First-principles data

With DFT-r2SCAN, we obtain for YRh4Ga3 (P4/mmm, No. 123) a calculated band gap of 0.00 eV.
With DFT-HSE06, we obtain for BaYCuTe3 (Cmcm, No. 63) a volume of 31.5 Å³/atom. In experiments on BaYCuTe3 (Cmcm), the volume is 30.44 Å³/atom (diffraction).
With DFT-PBEsol, we obtain for ThCu4Au (F-43m, No. 216) a density of 12.40 g/cm³, an energy above competing phases of -21 meV/atom and a states at Fermi level of 0.51 per eV per atom.
With the study of a defect (r2SCAN, against HSE06's band edges), we obtain for iron substituting for scandium in ScGaO3 (P6_3cm, No. 185) a defect's formation energy in mid-gap, under the growth that favours it of 0.66 eV.
With r2SCAN+rVV10, we obtain for YIn7Se20 (Cm, No. 8) a formation energy of -0.54 eV/atom.
With DFT-PBEsol, we obtain for V5Mn4Os (P4/mmm, No. 123) a bulk modulus of 275 GPa.
Calculations on Sr2Cu5Al5 (Amm2, No. 38) with DFT-r2SCAN yield a root-mean-square Fermi velocity of 4.76 10⁵ m/s, a plasma frequency along a of 3.16 eV, a plasma frequency along b of 3.21 eV and a plasma frequency along c of 3.47 eV.
With RPBE, we obtain for Mg17Al11Si (Cm) an adsorption energy of H by RPBE of -0.12 eV, an adsorption energy of O by RPBE of -1.81 eV and an adsorption energy of H less that of O by RPBE of 1.69 eV.
With DFT-r2SCAN, we obtain for the (001) surface plane of RaSm2W4O16 (C2/c, No. 15) (remark: 4f levels left out) a semilocal electron affinity of 1.76 eV and a semilocal ionisation energy of 6.18 eV.
With r2SCAN+rVV10, we obtain for the (110) surface of Sc3GaN (Pm-3m) a work function of 2.81 eV.
Calculations on Rb2WO4 (C2/m, No. 12) with DFT-HSE06 yield a calculated least direct gap of 6.45 eV.
Calculations on Na2PtSe2 (Cmc2_1, No. 36) with optB86b-vdW yield a volume of 22.5 Å³/atom.
With DFT-HSE06, we obtain for ordered CdTe0.25Se0.5S0.25 (I-42m, No. 121) a net magnetic moment of 0.00 μB/atom.
Calculations on Li2GeN2 (I-42d, No. 122) with DFT-r2SCAN yield a bulk modulus of 111 GPa.
Calculations on Sm3BiO6 (Ia-3) with DFT-HSE06 (remark: 4f levels left out) yield a calculated band gap of 3.52 eV.
With r2SCAN+rVV10, we obtain for the (101) surface of MnGe2Se4 (P21/m) a surface energy of 0.30 J/m2.
With r2SCAN+rVV10, we obtain for Sc5O2 (C2/c, No. 15) a density of 3.67 g/cm³, an energy above competing phases of 47 meV/atom, a cohesive energy of 5.65 eV/atom and a states at Fermi level of 0.17 per eV per atom.
With DFT-r2SCAN, we obtain for Sc6SiSe5 (C2/m, No. 12) a shear modulus of 51 GPa and a Young's modulus of 127 GPa.
Calculations on Ca8La8Co7MnNb8O48 (P1, No. 1) with r2SCAN+U yield a largest atomic moment of 4.16 μB, a magnetisation of 0.02 T and a lead of parallel spins over the best other order of -6 meV per magnetic atom.
Calculations on V2O3(SeO4)2 (P21/c) with DFT-r2SCAN yield a net magnetic moment of 0.00 μB/atom.
With r2SCANh, we obtain for wurtzite InAs a calculated band gap of 0.58 eV. Experimentally, InAs (wurtzite, P63mc) has a band gap of 0.44 eV (nanostructure, 300 K, polarized photocurrent spectroscopy).
Calculations on Sc2TlP (P6_3/mmc, No. 194) with DFT-HSE06 yield a calculated band gap of 0.00 eV.
Calculations on In2TeSe2 (I4_1md, No. 109) with DFT-r2SCAN yield a formation energy of -0.62 eV/atom.
With DFT-r2SCAN, we obtain for HoGa (Cmcm, No. 63) a density of 8.38 g/cm³, an energy above competing phases of -43 meV/atom and a states at Fermi level of 0.54 per eV per atom.